Calculated properties

SrBi3Fe3TiO12 in R3
functional: HSE06
enthalpy of formation: -1.85 eV per atom

TlNiAlF6 in P312, (0001) biaxial strain, ε_∥ = +3.6%, ε_⊥ = 0
functional: PBEsol
maximum site-projected spin moment: 1.657 μB
strain energy per atom: 15.37 meV/atom
mean in-plane stress σ_∥ (positive = tensile): 4.357 GPa

1T-tin(IV) selenide
functional: optB88-vdW
cell volume per atom: 26.8 Å³ per atom
experimental value: volume = 25.74 Å³/atom (diffraction)

CsMnCl3 in Pm-3m, -3% biaxial strain in the (001) plane
functional: HSE06
total magnetic moment per atom: 0.00 μB/atom

Bi2RuAlO6 in R-3, biaxially strained by +1% in the (0001) plane
functional: HSEsol
total magnetic moment per atom: 0.10 μB/atom

Mg4Pt2Ag in R-3m, biaxially strained by -2.4% in the (0001) plane
functional: HSE06
theoretical energy gap: 0.00 eV

BaZnGe2O6 in R-3
functional: rigid-ion Morse (force field)
lowest optical-branch frequency at the BZ center (negative for an imaginary mode): 58.89 cm⁻¹

Zr2MnZn in P4/mmm
functional: r2SCAN
enthalpy of formation: -0.06 eV per atom

AgCu2MnSe4 in Aem2
functional: r2SCAN
density ρ: 5.630 g/cm³
average nearest-neighbor distance: 2.405 Å
a-axis length: 8.011 Å
unit-cell parameter b: 7.883 Å
c-axis length: 11.32 Å

gamma-magnesium orthogermanate
functional: LDA
theoretical minimum vertical band gap: 3.371 eV
experimental value: Mg2GeO4 (spinel, Fd-3m): optical gap = 5.1 eV (film, spectroscopic ellipsometry)

SnSeO5 in C2/c, at 3 GPa
functional: PBEsol
theoretical minimum vertical band gap: 1.925 eV

Ge2Sn2STe3 in P4mm
functional: LAK
enthalpy of formation: -0.08 eV per atom